Calculated properties

NaCl-type LiI (at 3 GPa) was studied in DFT-PBE, where its mean high-frequency relative permittivity equals 4.464, its n_∞ (orientational average) equals 2.113 and its extraordinary minus ordinary refractive index equals 0.000. Experiment gives LiI (Fm-3m) at ambient pressure an electronic permittivity of 3.8 (tabulated) and a refractive index of 1.955 (at 589 nm, 298 K).
Within revPBE, L12 ZrIr3 (space group Pm-3m) is found to have a D(E) averaged from about 0.2 eV below to about 0.2 eV above E_F of 0.720 states/eV per atom, a mean magnitude of the group velocity on the Fermi surface of 4.920 10⁵ m/s, a Voigt–Reuss–Hill shear modulus of 148.5 GPa, a Hill-averaged Young's modulus of 374.4 GPa, a C11 of 393.2 GPa and a C12 of 194.4 GPa.
cubic Sn7Ge (space group P-43m) (-0.75% biaxial strain in the (110) plane) was studied in DFT-PBE, where its V/N equals 35 A^3/atom.
Within DFT-PBE, PtPdNi2Ge4 (space group Pm) is found to have a D(E) averaged from about 0.2 eV below to about 0.2 eV above E_F of 0.310 states/eV per atom.
Within DFT-PBEsol, rhombohedral Sc2InAlN4 (space group R-3m) is found to have a unit cell dimension a of 3.142 Å, a c lattice constant of 30.33 Å, a crystal density of 5.529 g/cm³ and an average distance from each atom to its closest neighbor of 2.188 Å.
Within r2SCAN+rVV10, tetragonal NdMn2Si2 (space group I4/mmm) (+2.25% uniaxial strain along [110]) is found to have a V/N of 17 A^3/atom. When unstrained NdMn2Si2 (I4/mmm) is measured, the volume is 16.80 Å³/atom (diffraction).
Within MEAM (force field), 4H-SiC (space group P63mc) (started as P63mc) is found to have a Voigt–Reuss–Hill shear modulus of 139.1 GPa, a Hill-averaged Young's modulus of 347.2 GPa, a C11 of 449.3 GPa, a C12 of 193.0 GPa, a C13 of 51.48 GPa and a C33 of 575.2 GPa. When it is measured, the Young's modulus is 480 GPa (4H, single crystal, 298 K, p-type layer, doubly-clamped beams, resonant beam frequency), the C11 is 502 GPa (hexagonal (4H, 6H), single crystal, one value given for both 4H and 6H), the C12 is 95 GPa (hexagonal (4H, 6H), single crystal, one value given for both 4H and 6H), the C13 is 52 GPa (4H, 300 K) and the C33 is 565 GPa (hexagonal (4H, 6H), single crystal, one value given for both 4H and 6H). When SiC (phase not stated) is measured, the shear modulus is 192 GPa.
triclinic Te4Se5 (space group P1) (-1.5% biaxial strain in the (100) plane) was studied in DFT-PBEsol, where its unit cell dimension a equals 6.933 Å, its b equals 6.779 Å, its c lattice constant equals 6.780 Å, its crystal density equals 6.140 g/cm³, its average distance from each atom to its closest neighbor equals 2.603 Å and its shortest Te nearest-neighbour distance equals 2.665 Å.
Within DFT-PBEsol, tetragonal Mn3FeNi4 (space group P4/mmm) (+2% biaxial strain in the (001) plane, other dimensions held) (remark: doubtful) is found to have a total magnetic moment per atom of 2.1 μB/atom.
trigonal AgCu (space group P3m1) (-0.75% biaxial strain in the (11-20) plane) was studied in EAM (force field), where its E_strained − E_unstrained equals 1.019 meV atom⁻¹ and its mean in-plane stress σ_∥ (positive = tensile) equals -1.463 GPa.
hexagonal Re2SSe3 (space group P-6m2) was studied in PBE+D3(BJ), where its D(E) averaged from about 0.4 eV below to about 0.4 eV above E_F equals 0.690 states/eV per atom.
Within SevenNet-l3i5 (machine-learned potential), BaAl4Si3 (space group P4/mmm) is found to have a ΔE_f of -0.2 eV/atom.
rhombohedral Sn3ZnO4 (space group R3m) was studied in DFT (LDA), where its wavenumber of the lowest-lying optical phonon at the Brillouin zone centre (negative if imaginary) equals 38.22 cm⁻¹.
Within PET-MAD-S 1.6 (machine-learned potential), YSc2N3 (space group P-3m1) is found to have a wavenumber of the lowest-lying optical phonon at the Brillouin zone centre (negative if imaginary) of 148.4 cm⁻¹.
trigonal Ti5NbN6 (space group P-3m1) (+0.75% uniaxial strain along [1-100]) was studied in DFT-PBEsol, where its calculated energy gap equals 0.0 eV.
Within PBE+U, Cs2RbNi2F9 (space group P63/mmc) is found to have a ΔE_f of -2.5 eV/atom.
Re2N (space group P63/mmc) was studied in LDA (VWN), where its calculated energy gap equals 0.0 eV.
Within PET-OMat-S (machine-learned potential), PbSiO3 (space group Pm-3m) (+1.6% biaxial strain in the (111) plane) is found to have an E_strained − E_unstrained of 8.087 meV atom⁻¹ and a mean in-plane stress σ_∥ (positive = tensile) of 7.502 GPa.
Within PBE+D3(BJ), rhombohedral InBPSb (space group R3m) is found to have a ΔE_f of 0.1 eV/atom.
trigonal Zr3Si5C8 (space group P3m1) (+2% uniaxial strain along [0001]) was studied in DFT-PBE, where its ⟨ε_⊥⟩ equals -0.400 %.
Within DFT-PBEsol, Ba2CuH6 (space group Cmce) is found to have a D(E) averaged from about 0.4 eV below to about 0.4 eV above E_F of 0.172 states/eV per atom.
Within GLLB-SC, rhombohedral CdSnF4 (space group R-3m) is found to have a calculated direct band gap of 4.843 eV.
hexagonal HfWN2 (space group P-6) (+2.25% biaxial strain in the (0001) plane) was studied in DFT (r2SCAN), where its D(E) averaged from about 0.4 eV below to about 0.4 eV above E_F equals 0.153 states/eV per atom, its E_strained − E_unstrained equals 22.57 meV atom⁻¹ and its mean in-plane stress σ_∥ (positive = tensile) equals 13.84 GPa.
orthorhombic Hf2N2O (space group Cmc21) (on the lattice of Ti2N2O) was studied in DFT-PBE, where its highest phonon frequency at q = 0 for the cell used in the calculation equals 844.3 cm⁻¹.